Simulation summary

Be4S3O [P-43m] by r2SCAN-L -> volume 12.2 Å³/atom
MgAuPdZn [F-43m] by GGA-PBEsol -> volume 15.3 Å³/atom
NiSi [C2/m] by HSE -> volume 12.4 Å³/atom; vs experiment: NiSi (Pnma): volume 12.10 Å³/atom (diffraction)
IO2F [Cc] by PET-OMat-S+D3(BJ) (machine-learned potential) -> volume 16.2 Å³/atom
Pb3Sn2S3Se2 [R3m] by PET-MAD-S 1.6 (machine-learned potential) -> volume 27.1 Å³/atom
Ga4AlSb5 [Imm2] by GGA-PBEsol -> volume 28.7 Å³/atom
Au9CdIn2 [P-3m1] by GGA-PBEsol -> volume 17.8 Å³/atom
CoNiCuSn2 [P3m1], (11-20) plane strained biaxially by +1% by vdW-DF-cx -> volume 16.0 Å³/atom
In2GaP3 [I-4m2] by r²SCAN -> volume 23.8 Å³/atom
CsRbSe [F-43m] by BEEF-vdW -> volume 49.8 Å³/atom
Sr3P2 [C2/m] by HSE -> volume 32.6 Å³/atom
antiperovskite Sc3InN [Pm-3m], uniaxial [110] strain of -1.2% by r2SCAN+SOC -> volume 17.5 Å³/atom; vs experiment: unstrained Sc3InN (Pm-3m): volume 17.60 Å³/atom (diffraction)
VAl2 [P6/mmm] by rSCAN -> volume 14.5 Å³/atom
Li2AlIrO4 [P2/m] by N12 -> volume 8.8 Å³/atom
RaAuSeF [P4/nmm], (110) plane strained biaxially by -0.5% by GGA-PBEsol -> volume 22.4 Å³/atom
Ti6CN5 [R32] by r2SCAN+rVV10 -> volume 9.9 Å³/atom
CaSnSeO6 [P312] by PBEsol+D3 -> volume 12.8 Å³/atom
Al4CO4 [I-4] by LDA -> volume 11.5 Å³/atom; vs experiment: Al4CO4 (Cmc21): volume 12.46 Å³/atom (diffraction)
ZnHgSeTe [P3m1], (001) plane strained biaxially by +3% by r²SCAN -> volume 30.1 Å³/atom
CsLuO2 [P63/mmc] by LDA -> volume 16.7 Å³/atom
Cu2ZrCl6 [R3] by HSE06+D3(BJ) -> volume 22.6 Å³/atom
RbO [Immm] by GGA-PBEsol -> volume 21.7 Å³/atom
YMn2O6 [P-31m] by optB88-vdW -> volume 11.3 Å³/atom
PbSn3Se4 [Cmmm] by WC -> volume 27.4 Å³/atom
SnGeSTe [Pmn21] by rVV10 -> volume 28.2 Å³/atom
K2ZrTaO6 [Fm-3m] by SCAN+rVV10 -> volume 13.5 Å³/atom
CoNi2Ga [P4/mmm], uniaxial [001] strain of -3% by rVV10 -> volume 11.7 Å³/atom
FeNi3Al4 [P4/mmm], (100) plane strained biaxially by -1.2% by GGA-PBEsol -> volume 11.5 Å³/atom
Ba3SrSn8 [Pmn21] by r²SCAN -> volume 36.2 Å³/atom
LuAs2P [Pm] by PET-OMat-S (machine-learned potential) -> volume 20.3 Å³/atom
ZrV2CN2 [Imm2] by r2SCAN+rVV10 -> volume 10.0 Å³/atom
Ru2Rh [P63/mmc] by OFR2 -> volume 13.5 Å³/atom